- BCTa$_2$ [P$\bar{3}$m1, no. 164]: SevenNet-l3i5 (machine-learned potential) ΔE$_f$ -0.24 eV per atom
- Mn$_5$Pt [Cmmm, no. 65]: PET-OMat-S (machine-learned potential) ΔE$_f$ -0.12 eV per atom
- ZrIrP [F-43m]: PET-OMAD-S (machine-learned potential) VRH shear modulus G 51.30 GPa, Hill-averaged Young's modulus 142.6 GPa, elastic stiffness constant C$_{11}$ 269.0 GPa, elastic stiffness constant C$_{12}$ 190.1 GPa, elastic stiffness constant C$_{44}$ 61.15 GPa, ν (Hill average) 0.390
- AlGa$_5$InSb$_7$ [R3m, no. 160]: DFT (r2SCAN) lattice parameter a 4.383 Å, c lattice constant 75.25 Å, mass density 5.343 g cm⁻³, average nearest-neighbor distance ⟨d$_{NN}$⟩ 2.667 Å
- La$_3$Sb$_2$Te [P$\bar{3}$m1, no. 164]: DFT-PBEsol room-temperature resistivity 24.1 μΩ cm
- AlBInP$_3$ [Cm, no. 8]: PET-MAD-S 1.6 (machine-learned potential) lowest zone-center optical phonon frequency (negative if imaginary) 105.0 1/cm
- La2Zn3NiAl2 [P3m1]: r2SCAN+rVV10 (remark: doubtful: it includes the strain energy of another functional's geometry) ΔE$_f$ -0.41 eV per atom
- CHf$_2$N$_4$ [P$\bar{3}$m1, no. 164], -2% axial strain in the [0001] direction: DFT (LDA) elastic strain energy 4.311 meV/atom, σ (uniaxial, tension positive) -5.643 GPa
- AsCa$_4$OSb [I4mm, no. 107]: PBEsol+D3 lowest zone-center optical phonon frequency (negative if imaginary) 89.51 1/cm
- MgZn2S2Se [I-4m2]: DFT (LDA) atomic volume 20.7 Å^3/atom
- HIOSr [P6$_3$mc, no. 186]: SCAN+rVV10 ΔE$_f$ -2.13 eV per atom
- barium zincate [Cmcm, no. 63], +3% biaxial strain in (010), no Poisson relaxation: DFT-PBEsol theoretical electronic band gap 2.02 eV
- Au$_2$S$_4$SiZn [Pmn2$_1$, no. 31], (001) in-plane biaxial strain of -1.2%: optB88-vdW theoretical electronic band gap 1.33 eV
- Cu$_4$MgSc [F$\bar{4}$3m, no. 216], -2% axial strain in the [111] direction: DFT (LDA) near-Fermi-level density of states (DOS, window half-width ≈ 0.2 eV) 0.522 states/eV per atom, elastic strain energy 3.500 meV/atom, σ (uniaxial, tension positive) -3.914 GPa
- AlHfO$_6$Ta [P4$_2$nm, no. 102]: DD-r2SCANH theoretical minimum direct energy gap 5.347 eV
- copper(II) sulfide [F$\bar{4}$3m, no. 216]: PBEsol+DMFT largest persistent d-electron local moment in the paramagnet 0.030 μ_B, maximum instantaneous local moment of a d shell 0.556 μ_B, quasiparticle mass enhancement 1.039
- indium(I) chloride [Cmcm, no. 63], (001) in-plane biaxial strain of +1.5%: DFT (r2SCAN) lowest zone-center optical phonon frequency (negative if imaginary) 20.61 1/cm, ⟨ε$_∞$⟩ 5.726, directionally averaged long-wavelength refractive index 2.393
- Cd2InAl3O8 [R-3m]: evGW0@r2SCAN theoretical minimum direct energy gap 4.104 eV
- AlAuCaZn [Cmc2$_1$, no. 36]: HSEsol near-Fermi-level density of states (DOS, window half-width ≈ 0.2 eV) 0.405 states/eV per atom
- HfN$_2$OTi [I4mm, no. 107], (110) in-plane biaxial strain of +1.6%: DFT-PBEsol atomic volume 15.8 Å^3/atom
- MgRh$_5$ [P$\bar{6}$2m, no. 189]: SevenNet-l3i5 (machine-learned potential) VRH shear modulus G 58.53 GPa, Hill-averaged Young's modulus 159.6 GPa, elastic stiffness constant C$_{11}$ 295.2 GPa, elastic stiffness constant C$_{12}$ 163.8 GPa, elastic stiffness constant C$_{13}$ 129.2 GPa, elastic stiffness constant C$_{33}$ 321.6 GPa
- Rh2Cu3 [I4/mmm]: PET-OMat-S (machine-learned potential) lowest zone-center optical phonon frequency (negative if imaginary) 92.57 1/cm
- CuSbSn$_2$ [R3m, no. 160], keeping the AuSn$_2$Sb lattice: hybrid DFT (HSE06) near-Fermi-level density of states (DOS, window half-width ≈ 0.2 eV) 0.460 states/eV per atom, mean Fermi speed 7.979 10⁵ m/s
- Fe$_3$NiTa$_2$ [R$\bar{3}$m, no. 166]: DFT (r2SCAN) atomic volume 13.0 Å^3/atom
- AuClO$_2$Sr$_2$ [R$\bar{3}$m, no. 166]: r2SCAN+D3(BJ) theoretical minimum direct energy gap 2.963 eV
- manganese disulfide [R$\bar{3}$m, no. 166]: hybrid DFT (HSE06) theoretical electronic band gap 0.31 eV; vs experiment: MnS2 (Pa-3): band gap = 2.0 eV (approximate value quoted from Zhou et al.)
- Mg$_2$Pb$_3$S$_3$Se$_2$ [R$\bar{3}$m, no. 166], (10$\bar{1}$0) in-plane biaxial strain of +2%: hybrid DFT (HSE06) lattice parameter a 4.022 Å, c lattice constant 51.66 Å, mass density 6.249 g cm⁻³, average nearest-neighbor distance ⟨d$_{NN}$⟩ 2.799 Å, shortest S–X distance (X in the first shell) 2.664 Å, distance from S to its farthest first-shell neighbor 3.008 Å
- cubic antiperovskite Ca$_3$OSn, +1.5% biaxial strain in (111), no Poisson relaxation: CHGNet 0.3.0 (machine-learned potential) (remark: without LO-TO splitting) top zone-centre optical mode 155 1/cm
- SrCu3Zn2 [P6/mmm]: rMS-RPBEl (remark: doubtful: it includes the strain energy of another functional's geometry) ΔE$_f$ -0.11 eV per atom
- AlGa$_2$InSb$_4$ [P$\bar{4}$2m, no. 111], (001) in-plane biaxial strain of -1%: DFT-PBEsol theoretical minimum direct energy gap 0.159 eV
- CdKNaS$_4$Sn [I$\bar{4}$, no. 82]: PET-OMAD-S (machine-learned potential) atomic volume 26.4 Å^3/atom
- La2Hf2O7 [C2/m]: DFT (r2SCAN) average distance from the Hf site to its 4 nearest neighbors 1.977 Å